Calculated properties

Task: estimate the DFT-r2SCAN result for trigonal VTa₅C₆ (#164).
Answer: formation energy from the elements -0.70 eV atom⁻¹

Q: What does PBE+D4 give for InGa3Se4 (P3m1)?
A: The mh* (harmonic average over directions) is 0.179 m₀.

Task: estimate the DFT-r2SCAN result for trigonal MoReS₄ (#164) (at 2 GPa) (remark: doubtful).
Answer: mean density of states in a window of roughly ±0.4 eV centred on EF 0.417 states/eV per atom

Task: estimate the DFT-PBE result for monoclinic Ga₇P₄Sb₃ (#8) (+0.75% biaxial strain in the (001) plane).
Answer: cell parameter a 13.72 Å, unit cell dimension b 4.140 Å, lattice parameter c 12.20 Å, theoretical density 4.705 g/cm^3, average nearest-neighbor distance ⟨dNN⟩ 2.451 Å and shortest Sb nearest-neighbour distance 2.616 Å

Q: What does DFT-PBEsol give for CuPt-ordered In2PAs (R3m) (-1% uniaxial strain along [0001])?
A: The cell parameter a is 4.241 Å, the lattice parameter c is 20.53 Å, the theoretical density is 5.227 g/cm^3, the average nearest-neighbor distance ⟨dNN⟩ is 2.564 Å, the shortest P nearest-neighbour distance is 2.538 Å and the longest P–neighbour distance in the first coordination sphere is 2.571 Å.

Experiment gives Ge0.875Sn0.125 (alloy, Fd-3m) a band gap of 0.46 eV (film, 295 K, photoluminescence peak).
Task: estimate the r2SCAN+rVV10 result for trigonal ordered Ge₀.₈₇₅Sn₀.₁₂₅ (#156) (+2% biaxial strain in the (0001) plane).
Answer: calculated band gap Eg 0.00 eV

Q: What does RPBE give for Ni6Al7In2 (R3) (+1.2% uniaxial strain along [1-100])?
A: The mean density of states in a window of roughly ±0.4 eV centred on EF is 0.303 states/eV per atom.

Task: estimate the PET-OMat-S (machine-learned potential) result for orthorhombic Ni₃Cu₃In₂ (#25).
Answer: frequency of the lowest Γ-point optical mode (negative values denote imaginary frequencies) 94.17 cm^-1

Q: What does DFT-PBE give for Cd2SSe (P3m1) (-1.5% uniaxial strain along [0001])?
A: The volume is 27.8 Å³/atom.

Q: What does rSCAN give for orthorhombic TiSiCSn (#25)?
A: The mean density of states in a window of roughly ±0.2 eV centred on EF is 0.418 states/eV per atom, the Fermi-surface average of vF is 3.777 10⁵ m/s, the spin polarization near the Fermi level is -34.44 % and the maximum atom-resolved spin moment is 1.052 μB.

Q: What does DFT-PBEsol give for monoclinic GaAlNP (#6) (+6.75% shear strain between [010] and [100])?
A: The mean density of states in a window of roughly ±0.2 eV centred on EF is 0.077 states/eV per atom, the energy relative to the unstrained structure is 10.89 meV atom⁻¹ and the τ_shear is 3.380 GPa.

Q: What does DFT-r2SCAN give for VWSi4 (C2/m) (+2% uniaxial strain along [010])?
A: The mean density of states in a window of roughly ±0.2 eV centred on EF is 0.306 states/eV per atom, the energy relative to the unstrained structure is 4.128 meV atom⁻¹ and the axial stress under uniaxial loading (tensile positive) is 5.048 GPa.

Measurements on CdIn2O4 (Fd-3m) find a volume of 13.75 Å³/atom (diffraction).
Q: What does DFT-PBEsol give for spinel cadmium indium oxide?
A: The volume is 13.9 Å³/atom.

Task: estimate the DFT-r2SCAN result for cubic ordered Sn₀.₃₇₅Si₀.₆₂₅ (#215).
Answer: formation energy from the elements 0.15 eV atom⁻¹

Task: estimate the DFT-PBEsol result for tetragonal ordered WGe₀.₅Si₁.₅ (#109) (+1% uniaxial strain along [001]).
Answer: mean density of states in a window of roughly ±0.4 eV centred on EF 0.165 states/eV per atom

Task: estimate the GLLB-SC result for triclinic Mg₄Hf₂SiGeN₈ (#1) (remark: doubtful).
Answer: mh* (harmonic average over directions) 3.125 m₀